formula	symmetry	method	remark	result	experiment
V (110)/Mg-terminated cubic perovskite-type KMgF3 (001)	-	r2SCAN+rVV10	-	interlayer distance at the interface 2.35 Å	-
P4/nmm LaCuOSe (102)/P-4m2 InGaAs2 (100) [zincblende (110)]	-	r2SCAN+rVV10 with HSE06 band edges	-	valence band offset E_v(LaCuOSe) − E_v(InGaAs2) -0.40 eV; conduction band offset E_c(LaCuOSe) − E_c(InGaAs2) 1.66 eV	-
Mo/F-terminated diamond (001) Schottky junction	-	r2SCAN with HSE06 band edges	this method failed its lab check	n-SBH 0.65 eV; p-SBH 4.65 eV	-
Cmcm CaAg (010)/Pmn2_1 Cu2MgSiSe4 (110) junction	-	r2SCAN+rVV10	this method failed a lab check: work of separation	interfacial work of separation 0.74 J/m^2	-
crystalline Cr on amorphous HfO2 with 4.5 O/nm² between them	-	r2SCAN	a learned potential made the glass; this method failed its lab check	effective workfunction Φ_eff 4.225 eV	-
F-43m BN (100)/I4_1/a CaZnF4 (001)	-	r2SCAN+rVV10 with HSE06 band edges	-	valence band offset E_v(BN) − E_v(CaZnF4) 2.55 eV; conduction band offset E_c(BN) − E_c(CaZnF4) 0.52 eV	-
CuCl	F-43m, No. 216	HSE06	-	theoretical E_g^SOC 2.36 eV	optical gap = 3.2 eV (Z3 exciton absorption)
Nb3Ga/GaAs (110) Schottky junction	-	r2SCAN	-	interfacial energy 0.46 J/m^2	-
P6/mmm ThIr5 (0001)/Pa-3 SrN2O6 (111) junction	-	r2SCAN+rVV10	-	shortest interfacial contact distance 2.07 Å; interfacial dipole shift -0.16 eV	-
P-6m2 WN (10-12)/I4_1/a BaWO4 (001) interface	-	r2SCAN+rVV10 with HSE06 band edges	this method failed a lab check: a barrier's change between two metals on one substrate	n-SBH 1.71 eV; p-SBH 4.50 eV	-
Pm-3m ScAl3 (110)/Fd-3m Ca2Nb2O7 (110) interface	-	r2SCAN+rVV10 with HSE06 band edges	this method failed a lab check: a barrier's change between two metals on one substrate	n-SBH 0.42 eV; p-SBH 2.51 eV	-
bilayer with In2Se3-tet on top of MoSSe	-	r2SCAN+rVV10 with HSE06 band edges	this method failed a lab check: barrier for holes	valence band offset E_v(MoSSe) − E_v(In2Se3-tet) -0.096 eV	-
MoN on BP(110)	-	r2SCAN with HSE06 band edges	this method failed a lab check: a barrier's change between two contacts on one III–V crystal; this method failed a lab check: a barrier's change between two nitrides or other such compounds on Si or Ge	n-SBH 1.18 eV; p-SBH 0.76 eV	-
Pbca HfO2 (010)/Pnma YScO3 (110)	-	r2SCAN+rVV10 with HSE06 band edges	-	valence band offset E_v(HfO2) − E_v(YScO3) -0.72 eV; conduction band offset E_c(HfO2) − E_c(YScO3) -1.02 eV	-
La/GaN (0001) Schottky junction	-	r2SCAN with HSE06 band edges	this method failed its lab check	n-SBH 0.28 eV; p-SBH 2.88 eV	-
R-3m B13C2(01-15) on P4/mmm FePt(101)	-	r2SCAN+rVV10	-	interfacial work of separation 3.82 J/m^2; shortest interfacial contact distance 1.94 Å; interfacial contact potential 0.92 eV	-
TaPt2/Ga2AsSb (001) Schottky junction	-	r2SCAN with HSE06 band edges	this method failed its lab check	n-SBH 0.10 eV; p-SBH 0.31 eV	-
Imm2 Cu2SnTe3 (010)/Pnma SrCaSi (100) interface	-	r2SCAN+rVV10 with HSE06 band edges	this method failed a lab check: a barrier's change between two metals on one substrate	n-SBH 0.72 eV; p-SBH 0.12 eV	-
Pnma YF3 (010)/Pnma Sb2S3 (100)	-	r2SCAN+rVV10 with HSE06 band edges	-	valence band offset E_v(YF3) − E_v(Sb2S3) -4.49 eV; conduction band offset E_c(YF3) − E_c(Sb2S3) 4.04 eV	-
Ta (110)/rutile-type MgF2 (100)	-	r2SCAN+rVV10	-	interlayer distance at the interface 2.05 Å	-
Pnnm PtO2(010) on Ia-3 Dy2O3(110)	-	r2SCAN+rVV10	-	interfacial work of separation 1.06 J/m^2; shortest interfacial contact distance 1.45 Å; interfacial dipole shift 2.33 eV	-
AgZn/Ga2AsSb (110) Schottky junction	-	r2SCAN with HSE06 band edges	this method failed its lab check	n-SBH 0.25 eV; p-SBH 0.16 eV	-
Pmc2_1 AlInN2 (100) [wurtzite (11-20)]/P6_3/mmc MoSe2 (0001)	-	r2SCAN+rVV10 with HSE06 band edges	-	valence band offset E_v(AlInN2) − E_v(MoSe2) -0.26 eV; conduction band offset E_c(AlInN2) − E_c(MoSe2) 0.85 eV	-
amorphous Al0.6Dy0.4O1.5 on 4H-SiC	-	r2SCAN	a learned potential made the glass	gate dielectric density 5.436 g/cm^3; optical dielectric constant of the insulator 3.145	-